Hafnium incorporated on the zirconium sublattice (Hf(Zr)) in cubic zirconium nitride (1 in 16) was studied in PET-OMat-S (machine-learned potential), where its substitution energy E_sub equals -0.04 eV. Within PBEsol, a substitutional germanium atom (Ge(C)) in diamond (carbon) (1 in 54) is found to have a substitution energy E_sub of 6.71 eV. O substituting for N (next to 1 Hf, 1 Ti and 4 Zr) in HfZr2Ti2N5 (Cm) (1 in 15) was studied in PBE (remark: doubtful: it includes the strain energy of another functional's geometry), where its substitution energy E_sub equals -1.45 eV. Within MACE-MPA-0 (machine-learned potential), Co3NiSiGe (Pm) is found to have a formation energy of -0.33 eV atom⁻¹. The (100) surface of InAlN2 (Pna21) (8.6 Å film) was studied in LDA, where its electron affinity (EA) equals 4.46 eV. Within HSEsol, the (110) surface of zincblende aluminum phosphide (3.9 Å film) is found to have an electron affinity (EA) of 3.55 eV. Within PBE+D3(BJ), ordered W0.5Mo0.5Te2 (Pm) is found to have a density of states within about 0.4 eV of the Fermi energy of 0.324 states/eV per atom. Within PBE, B2 AuZn is found to have a density of states within about 0.4 eV of the Fermi energy of 0.238 states/eV per atom. Within PBE, Cs3Rb3Cl3IBr2 (Cmm2) (remark: doubtful: it includes the strain energy of another functional's geometry) is found to have an enthalpy of mixing ΔH_mix from the P4mm end members CsRbClBr and CsRbClI of 3.774 meV atom⁻¹. The (11-20) surface of LaNi2Si (R-3m) (6.0 Å film) was studied in PBEsol, where its specific surface energy equals 1.63 J/m². Within PBEsol, selenium incorporated on the chlorine sublattice (Se(Cl)) (next to 4 Ag and 2 Na) in NaAgCl2 (P4/mmm) (1 in 16) is found to have a substitution energy E_sub of 1.75 eV. Within PET-MAD-S 1.6 (machine-learned potential), Zr3Al (Pm-3m) is found to have a volume of 21.2 Å³ per atom. Measurements on it find a volume of 21.18 Å³/atom (diffraction). The (11-20) surface of hafnium nitride (P63mc) (6.9 Å film) was studied in PBE (remark: doubtful: it includes the strain energy of another functional's geometry), where its specific surface energy equals 1.15 J/m². Within PBE, D03 TaW3 is found to have an isotropic aggregate V_S of 2.567 km s⁻¹ and an elastic Debye temperature θ_D of 335.4 K. Indium incorporated on the mercury sublattice (In(Hg)) (next to 4 Te) in ordered Cd0.6Hg0.4Se0.4Te0.6 (Cm) (1 in 6) was studied in r2SCAN, where its a equals 7.914 Å, its b-axis lattice constant equals 4.559 Å, its lattice parameter c equals 18.56 Å, its doped-site bond distance d_avg, averaged over the 4 nearest neighbours equals 2.816 Å and its change in cell volume per atom equals 0.875 %. The (11-20) surface of TaWN2 (P3m1) (4.5 Å film) was studied in PBE, where its workfunction equals 3.52 eV.